compound; symmetry; system; theory; remark; result; experimental value
Cr5Ge; P-3m1, #164; -; r2SCAN meta-GGA; -; "maximum local moment m_max 2.87 μ_B; net magnetization 0.00 T; magnitude of the spin polarisation of the Fermi-level density of states 0.00 %"; -
LiScO2; R-3m, #166; -; derived from the RPA on formation and cohesion (on r2SCAN's orbitals); -; RPA formation energy per O atom -6.47 eV; -
GaTe2O4F3; Pc, #7; -; HSE06+D3; -; volume per atom 15.9 Å3/atom; -
Ba4CuAlSb4; I222; -; r2SCAN+rVV10; -; calculated electronic band gap 0.53 eV; -
Mn2Si3O8; P-1, #2; -; r2SCAN meta-GGA; -; K0 72 GPa; -
ZrRe6B3; P63mc, #186; -; r2SCAN meta-GGA; -; volume per atom 12.5 Å3/atom; -
Zn2TiMoN4; P63/mmc, #194; -; r2SCAN meta-GGA; -; volume per atom 10.5 Å3/atom; -
wolframite-type ScNbO4; P2/c, #13; -; r2SCAN meta-GGA; -; K0 180 GPa; -
V5Si3; I4/mcm, #140; -; r2SCAN meta-GGA; -; volume per atom 12.8 Å3/atom; volume 13.21 Å³/atom (diffraction)
V3Ni20P6; Fm-3m; double counting: fixed, bands: pbesol, kelvin: 600; PBEsol+DMFT at 600 K with a fixed double counting; -; share of the density of states projected onto magnetic ions at the poorer gap edge in dynamical mean-field theory (0 if there is no gap or a wide band sets it) 0.00 %; -
BaGa2MoS6; P63/mcm, #193; -; r2SCAN meta-GGA; the magnetic order is undecided; magnetization M 0.00 μB/atom; -
ErFeZn2; P4/nmm, #129; -; r2SCAN meta-GGA; 4f moments left out; "maximum local moment m_max 2.36 μ_B; net magnetization 0.31 T; magnitude of the spin polarisation of the Fermi-level density of states 27 %; E(lowest non-FM order) − E(FM) 10 meV per magnetic atom"; -
TiTcO4; C2/m; (20-1) surface; r2SCAN meta-GGA; -; surface energy γ 1.00 J/m^2; -
Sc3Sn4B; P-1, #2; -; r2SCAN meta-GGA; -; E_form -0.50 eV per atom; -
Ba3WO6; Fm-3m; -; r2SCAN meta-GGA; -; E_form -2.83 eV per atom; -
Sb2TeO8; P-1, #2; no spin; r2SCAN meta-GGA; -; calculated minimum direct energy gap 1.92 eV; -
Ba2LuO5; P-1, #2; -; r2SCAN meta-GGA; -; "crystal density 6.34 g/cm3; formation energy ΔEcp relative to the most competing phases 86 meV atom⁻¹; cohesive energy 5.48 eV per atom"; -
Fe5Al6Si2; I-43m, #217; -; r2SCAN meta-GGA; -; "maximum local moment m_max 2.33 μ_B; net magnetization 0.00 T; magnitude of the spin polarisation of the Fermi-level density of states 0.00 %; E(lowest non-FM order) − E(FM) -15 meV per magnetic atom"; -
Ni2AlZr2N5; C2/m, #12; -; r2SCAN meta-GGA; -; calculated electronic band gap 0.58 eV; -
Be4CN4; P-43m, #215; -; r2SCAN meta-GGA; -; magnetization M 0.00 μB/atom; -
ZrO2; C2/c, #15; no spin; r2SCAN meta-GGA; -; calculated minimum direct energy gap 4.69 eV; ZrO2 (monoclinic, P21/c): smallest direct gap 5.3 eV (electron energy loss spectroscopy)
CuMn3O4; C2/m, #12; -; r2SCAN+U; -; N(EF) 0.349 per eV per atom; -
La3Sm2ErTh5O17; R3m, #160; -; r2SCAN0; -; volume per atom 15.8 Å3/atom; -
Nb2Ni3P4; P-3m1, #164; -; r2SCAN+rVV10; -; E_form -0.73 eV per atom; -
Nb2V4InSn; P4/mmm, #123; -; r2SCAN meta-GGA; -; K0 139 GPa; -
NbFe12Co3Be32; I-4m2, #119; double counting: fixed, bands: r2scan, kelvin: 600; r2SCAN+DMFT at 600 K with a fixed double counting, paramagnetic; -; "PM-state E_gap (DMFT) 0.0 eV; maximum single-axis long-lived local moment of the paramagnetic phase from DMFT 0.86 μ_B; largest single-axis instantaneous local moment from dynamical mean-field theory 1.87 μ_B"; -
BiRuF7; I4/m, #87; -; r2SCAN+rVV10; -; volume per atom 14.5 Å3/atom; -
K7P3; R-3m, #166; -; HSE06 hybrid DFT; -; calculated electronic band gap 0.53 eV; -
Ti5C2S; P21/c; -; r2SCAN meta-GGA; -; volume per atom 13.1 Å3/atom; -
AgSbS2; P4122, #91; -; DFT (PBEsol); -; K0 52 GPa; -
Mn2VI6; Pnnm, #58; -; r2SCAN+U+rVV10; -; "crystal density 5.10 g/cm3; formation energy ΔEcp relative to the most competing phases 17 meV atom⁻¹"; -
MnScN2; P4/nmm, #129; -; r2SCAN meta-GGA; -; E_form -1.35 eV per atom; -